- HgCd3Te4 (I-42m): HSE06 hybrid DFT computed lowest direct bandgap 1.15 eV, bandgap calculated with spin–orbit coupling (SOC) 0.85 eV [measured: Cd0.75Hg0.25Te (alloy, F-43m): optical gap 1.03 eV (film, electrodeposited, annealed at 300 C, optical absorption)]
- Cs3Te2S (P-62m): r2SCAN+rVV10 net spin moment 0.00 Bohr magnetons per atom
- Ag4Bi2O5 (Pnna): HSE06 hybrid DFT computed lowest direct bandgap 2.91 eV, bandgap calculated with spin–orbit coupling (SOC) 2.73 eV
- B2 HfRu (Pm-3m): r2SCAN+rVV10 V/N 16.7 A^3/atom [measured: volume 16.77 Å³/atom (diffraction)]
- Sr3Bi2Se6 (R-3m): HSE06+D3 computed lowest direct bandgap 1.15 eV, bandgap calculated with spin–orbit coupling (SOC) 0.45 eV, D_calc 6.15 g/cm³, energy above the lowest-energy combination of other phases 37 meV/atom
- K3AuI6 (P21/c): r2SCAN+rVV10 V/N 40.3 A^3/atom
- Cd24Be7GaSe32 (P-43m): r2SCAN+rVV10 formation energy per atom -0.72 eV atom⁻¹
- Fe3Co2 (R-3m): r2SCAN meta-GGA lowest antisite pair formation energy 0.11 eV
- Ca3Zr2O7 (Cmcm): r2SCAN meta-GGA D_calc 4.20 g/cm³, energy above the lowest-energy combination of other phases 61 meV/atom, cohesive energy of the solid 6.60 eV atom⁻¹
- FeZn7 (Pm-3): r2SCAN meta-GGA maximum local magnetic moment 2.85 μ_B, magnetisation μ_0M 0.00 T, magnitude of the spin polarization at the Fermi level 0.00 %, energy of the lowest non-ferromagnetic order relative to the ferromagnetic state -27 meV per magnetic atom
- Lu3TaO7 (C2221): r2SCAN meta-GGA net spin moment 0.00 Bohr magnetons per atom
- (21-30)-oriented Ta5Al3C surface (P63/mcm): r2SCAN meta-GGA electron work function 4.57 eV
- zinc-blende cadmium(II) telluride: r2SCAN with spin-orbit coupling valley splitting at the valence band maximum (r2SCAN) 0.000 meV
- NaWO2(AsO4) (Pna21): r2SCAN meta-GGA D_calc 5.61 g/cm³, energy above the lowest-energy combination of other phases 69 meV/atom, cohesive energy of the solid 5.09 eV atom⁻¹
- Ge2SiSe6 (C2/c), Fe on the Si site: r2SCAN+rVV10, against HSE06's band edges position of the defect's donor level below E_CBM 1.80 eV, acceptor ionization energy 0.65 eV, deepest defect energy level (above the VBM or below the CBM, whichever is closer) 0.65 eV
- (21-31)-oriented YHf2B6 surface (P6/mmm): r2SCAN meta-GGA surface formation energy 2.83 J/m²
- NaGeSbO5 (C2/c): HSE06 hybrid DFT computed VBM–CBM gap 4.10 eV
- samarium sesquioxide (C2/m): HSE06 hybrid DFT (remark: 4f levels left out) computed VBM–CBM gap 5.26 eV [measured: Sm2O3 (B-form, C2/m): optical gap 5.04 eV (film, 298 K, UV absorption edge)]
- selenium(IV) fluoride (P212121): HSE06 hybrid DFT computed VBM–CBM gap 6.11 eV
- Zr5As2Te4 (R-3m): r2SCAN+D4 net spin moment 0.00 Bohr magnetons per atom
- BiZr15O32 (P1): PBE0 formation energy per atom -3.43 eV atom⁻¹
- GeTeSe (P21/m): HSE06 hybrid DFT computed VBM–CBM gap 0.00 eV
- Pd3Te2 (Cmcm): revTPSS D_calc 9.97 g/cm³, DOS at the Fermi level 0.53 per eV per atom [measured: density 9.87 g/cm³ (Rh3Te2 type, X-ray density, X-ray diffraction)]
- scheelite SrWO4 (I41/a): G0W0@r2SCAN (with r2SCAN's spin-orbit coupling added) computed spin-orbit-corrected G0W0 minimum direct gap 7.00 eV, computed G₀W₀+SOC gap difference E_g(direct) − E_g(fundamental) 0.00 eV